Computed values

formula & space group & system & theory & calculated band gap [eV] & measured \\
\hline
Heusler Co2MnGa & Fm-3m & -0.8% uniaxial strain along [110] & r²SCAN & 0.00 & unstrained Co2MnGa (L2_1 full Heusler, Fm-3m): band gap 0 eV (metallic, no gap) \\